{"formula": "cubic barium tungsten fluoride BaWF6", "sg": "Fm-3m", "xc": "SevenNet-l3i5 (machine-learned potential)", "average volume per atom [Å³ per atom]": 24.7}
{"formula": "monoclinic Cd2Ge2P3As", "sg": "C2", "xc": "DFT-PBEsol", "average volume per atom [Å³ per atom]": 22.8}
{"formula": "rhombohedral ordered HgSe0.6Te0.4", "sg": "R3m", "xc": "r²SCAN+SOC", "average volume per atom [Å³ per atom]": 31.6}
{"formula": "tetragonal GaCu2BTe4", "sg": "I-4", "case": "+0.5% uniaxial strain along [100]", "xc": "SevenNet-l3i5+D3(BJ) (machine-learned potential)", "average volume per atom [Å³ per atom]": 24.1}
{"formula": "orthorhombic cesium lithium copper bromide CsLiCu2Br4", "sg": "I222", "xc": "hybrid DFT (HSE06)", "average volume per atom [Å³ per atom]": 34.1}
{"formula": "graphite (carbon)", "sg": "P6_3/mmc", "xc": "BEEF-vdW", "remark": "doubtful: it relaxed to a cell whose proportions differ from the given one's by over 8%", "average volume per atom [Å³ per atom]": 9.6, "measured": "volume = 8.82 Å³/atom (diffraction)"}
{"formula": "ScZnAlO4", "sg": "R3m", "case": "-1.2% uniaxial strain along [0001]", "xc": "rigid-ion Morse (force field)", "average volume per atom [Å³ per atom]": 10.6}
{"formula": "rhombohedral platinum cobalt oxide PtCoO2", "sg": "R-3m", "case": "+1.2% biaxial strain in the (0001) plane", "xc": "vdW-DF-cx", "average volume per atom [Å³ per atom]": 10.4}